Simulation summary

At the PBEsol level, Ge₃N₄ (P31c, #159) (-1% (0001) biaxial strain) shows a m_e* of 0.26 m_0.

According to r²SCAN, GeSi11 (Cm) (-1.6% biaxial strain in the (001) plane) has a d_max from Si to its first coordination shell of 2.385 Å and an ε_zz (z normal to the (001) plane) of 0.985 %.

At the PBE+D3(BJ) level, WReS₂Se₂ (Pm, #6) shows a formation energy per atom of -0.51 eV/atom.

At the PBEsol level, Ba₂ZrTiO₆ (P4/mmm, #123) shows a cell parameter a of 5.750 Å, a lattice parameter c of 4.102 Å, a theoretical density of 6.242 g cm⁻³ and an average nearest-neighbor distance of 2.174 Å.

In experiments on unstrained InGaZnO4 (R-3m), the band gap is 3.5 eV (single crystal). According to HSE03, InGaZnO₄ (R3m, #160) (+1.5% (0001) biaxial strain) has a calculated minimum direct band gap of 2.537 eV.

According to PBE, TiSiO₄ (F4̄3m, #216) (under 5 GPa pressure) (remark: without LO-TO splitting) has a highest optical phonon frequency at Γ of 1119 cm-1.

According to LDA, ScLuO₃ (P3m1, #156) (+2.4% equibiaxial strain in (0001), other strain components zero) has an E(ε) − E(0) of 18.01 meV/atom and a mean in-plane stress σ_∥ (positive = tensile) of 10.14 GPa.

At the r²SCAN level, CdHgS₂ (Cm, #8) shows a V/N of 25.8 Å³ per atom.

According to rVV10, Zr2S3Se (P3m1) has a frequency of the lowest Γ-point optical mode (negative values denote imaginary frequencies) of 27.85 cm-1.

As measured, CrN (B1, Fm-3m) has a density of 6.1 g/cm³ (X-ray density). According to PBEsol, CrN (P-6m2) has a theoretical density of 7.025 g cm⁻³, an average nearest-neighbor distance of 1.997 Å, a cell parameter a of 2.647 Å, a lattice parameter c of 2.570 Å and a mean bond length between the Cr site and its 6 nearest neighbours of 1.997 Å.

In experiments on CdSO4 (Pmn21), the formation enthalpy is -933.5 kJ/mol, or -1.613 eV/atom (298 K). According to SevenNet-l3i5 (machine-learned potential), α-CdSO4 (Pmn21) has a formation energy per atom of -1.36 eV/atom.

According to PBEsol, NaSbTe₂ (P3m1, #156) has a m_h* (harmonic average over directions) of 0.128 m_0, a single-crystal elastic constant C11 of 34.73 GPa, a single-crystal elastic constant C12 of 37.35 GPa, a single-crystal elastic constant C13 of 4.98 GPa and a single-crystal elastic constant C33 of 23.73 GPa.

According to SCAN, orthorhombic Fe3B (Pnma) (remark: doubtful: it includes the strain energy of another functional's geometry) has a formation energy per atom of -0.21 eV/atom.

According to MACE-MPA-0 (machine-learned potential), SnSSe (C2) (C2 order) has a V/N of 31.1 Å³ per atom.

Experimentally, GaSb (F-43m) has a highest zone-centre phonon of 226 cm⁻¹ (by Raman scattering, on a bulk sample). According to RPBE, zinc-blende GaSb (F-43m) (on the lattice of AlSb) (remark: without LO-TO splitting) has a highest optical phonon frequency at Γ of 204 cm-1.

According to r²SCAN, K₃Na₃Bi₂ (P6̄m2, #187) has a V/N of 38.2 Å³ per atom.

According to PET-MAD-S 1.6 (machine-learned potential), wurtzite AlP has a V/N of 20.6 Å³ per atom.

According to PET-MAD-S 1.6 (machine-learned potential), Cs2LiAsBr6 (P4/mmm) has a V/N of 32.4 Å³ per atom.

At the rSCAN level, defect chalcopyrite CdAl₂Te₄ shows a m_e* of 0.31 m_0.

At the PBE+D3(BJ) level, WSSe (P3m1, #156) shows a V/N of 18.6 Å³ per atom.

According to PBE, Mg4HfSiO8 (C2/m) has a shortest O–X distance (X in the first shell) of 1.796 Å and a d_max from O to its first coordination shell of 2.133 Å.

At the PBE0@PBE level, SnGeSi₆ (Cm, #8) shows a calculated bandgap of 1.48 eV.

According to HSEsol, SnSi₂O₆ (C222, #21) (lattice parameters set to GeSi₂O₆ values) has a calculated bandgap of 5.21 eV.

In the lab, Ti2O3 (R-3c) shows a volume of 10.44 Å³/atom (diffraction). At the PET-OMat-S (machine-learned potential) level, alpha-Ti₂O₃ shows a V/N of 10.6 Å³ per atom.

At the PBE level, Sc₂In₃AlN₆ (Fmmm, #69) (Fmmm site ordering, fraction of unlike pairs = 67%) shows a formation energy per atom of -0.56 eV/atom.

According to PBEsol+D3(BJ), Cd3ZnSe4 (P-43m) has a shear modulus (VRH average) of 16.88 GPa, a Young's modulus E in the Hill approximation of 46.29 GPa, a single-crystal elastic constant C11 of 72.49 GPa, a single-crystal elastic constant C12 of 53.67 GPa and a single-crystal elastic constant C44 of 24.95 GPa.

According to HSE06@PBE, ZrSiO₄ (Cmmm, #65) (under 3 GPa pressure) has a calculated minimum direct band gap of 3.424 eV.

At the HSE06@PBE level, InAlO₃ (R3, #146) (+0.75% (0001) biaxial strain) shows a calculated minimum direct band gap of 4.080 eV.

According to PET-OMat-S (machine-learned potential), Li₄Ru₃NiO₈ (R3̄m, #166) has a frequency of the lowest Γ-point optical mode (negative values denote imaginary frequencies) of -130.0 cm-1.

According to PBE+D3(BJ), HfSn₂S₃Se₃ (P3m1, #156) has a V/N of 23.7 Å³ per atom.

According to revPBE, Hf₄ZnSn (C2/m, #12) (-1.5% (001) biaxial strain) has a calculated bandgap of 0.00 eV.

At the vdW-DF-cx level, CrSBr (Pmmn, #59) (under 6 GPa pressure) shows a frequency of the lowest Γ-point optical mode (negative values denote imaginary frequencies) of 77.27 cm-1.